Calculated properties

CaSiN2 (space group I-42d) by G0W0 from r2SCAN => minimum direct gap from r²SCAN-based G₀W₀ 6.39 eV, r2SCAN-based G0W0 direct–fundamental gap difference 0.24 eV [lab value: CaSiN2 (orthorhombic, Pbca): optical gap = 4.16 eV (powder, diffuse reflection spectrum)]
CrRuCl6 (space group P-31m) by r2SCAN+U (remark: the magnetic order is undecided) => net magnetization 0.00 μB/atom
Nb5BC4 (space group Cmcm) by r2SCAN => cell volume per atom 11.3 Å3/atom
YSiF7 (space group P21) by an optimally tuned hybrid (PBE-based, with a spin-orbit correction) => calculated lowest direct band gap minus fundamental band gap from the optimally tuned hybrid 0.00 eV
BaMg3SiN4 (space group P-1) by r2SCAN => calculated minimum direct band gap 2.65 eV [lab value: band gap = 4.0 eV (approximate)]
Li2FeTiO4 (space group Cm) by r2SCAN+U => enthalpy of formation -2.48 eV/atom
RuOF3 (space group Cmcm) by r2SCAN+rVV10 => calculated density 4.43 g/cm3, cohesive energy 4.06 eV/atom
YbTaO4 (space group C2/c) by r2SCAN => cell volume per atom 11.9 Å3/atom [lab value: volume = 11.89 Å³/atom (diffraction)]
GdMnAu2 (space group R-3m) by r2SCAN => largest atom-resolved magnetic moment 7.15 μB, saturation magnetisation μ_0M_s 0.43 T, abs((N_↑ − N_↓)/(N_↑ + N_↓)) at E_F 25 %, energy advantage of parallel spin alignment over the best alternative arrangement -50.5 meV per magnetic atom
Co4OBr6 (space group F-43m) by r2SCAN+U => net magnetization 0.00 μB/atom
RbKPd (space group F-43m), start: r²SCAN by GW (G0W0 from r2SCAN) => calculated bandgap energy 1.58 eV
LaBiCo2O6 (space group P4mm) by r2SCAN => enthalpy of formation -1.82 eV/atom
Ac2NiH6 (space group P21/m) by r2SCAN => calculated density 6.77 g/cm3, energy above the convex hull of competing phases 22 meV per atom, cohesive energy 3.44 eV/atom
Th5Pt2In4 (space group Pbam) by PBEsol => enthalpy of formation -0.65 eV/atom
ZnMnCr4S8 (space group F-43m) by r2SCAN => cell volume per atom 18.1 Å3/atom
CdVO3 (space group Pnma) by PBE => cell volume per atom 14.0 Å3/atom [lab value: volume = 13.39 Å³/atom (diffraction)]
Na3Li2Mn6P6 (space group Cmm2) by PBE => cell volume per atom 17.6 Å3/atom
LiFeW3Cl12 (space group P312) by r2SCAN+U+rVV10 => enthalpy of formation -1.19 eV/atom
CdS2O7 (space group C2) by r2SCAN => incompressibility 61 GPa
BaB2O3F2 (space group P31m) by HSE06 => calculated minimum direct band gap 9.02 eV
Ac6NiI10 (space group P-1) by r2SCAN+rVV10 => calculated density 5.83 g/cm3, energy above the convex hull of competing phases 33 meV per atom, cohesive energy 3.95 eV/atom
LiCaAs (space group Pnma) by HSE06 => cell volume per atom 20.5 Å3/atom
RbYbLuF6 (space group P3m1) by HSE06 => calculated minimum direct band gap 1.87 eV
Mn7O8(AsO4) (space group F-43m) by r2SCAN+U => net magnetization 1.50 μB/atom
SrCaLu2O5 (space group Cmcm) by PBE => enthalpy of formation -3.21 eV/atom
ZrMn2N (space group P4/nmm) by r2SCAN+rVV10 => net magnetization 0.10 μB/atom
Sc2In (space group I4/mmm) by a learned potential, on a structure that the potential relaxed and DFT didn't => volume after relaxation with a machine-learning interatomic potential instead of DFT 23.93 Å3/atom, MLFF formation energy E_form of the MLFF-optimised structure without DFT re-optimisation -0.334 eV/atom, MLP-predicted formation energy with respect to competing phases for a structure relaxed by the MLP only, without DFT 104 meV per atom
Cs2CrSnCl6 (space group I4/mmm) by r2SCAN+U => enthalpy of formation -1.69 eV/atom
Ni2VSi (space group I4/mmm) by r2SCAN => enthalpy of formation -0.38 eV/atom
TlCa2TaO6 (space group P21/c), gap: HSE06, wavelength: 589, thickness: 500 by r2SCAN+rVV10 with independent particles and HSE06's gap => IPA optical dielectric constant 4.42
BaMg2Sb2 (space group I4/mmm), compare: structure by RPBE => volume calculated with the RPBE functional 32.33 Å3/atom, energy of formation E_f at the RPBE level -0.749 eV/atom [lab value: BaMg2Sb2 (P-3m1): volume = 31.92 Å³/atom (diffraction)]
BaCu2O2 (space group I41/amd) by PBEsol => calculated minimum direct band gap 1.23 eV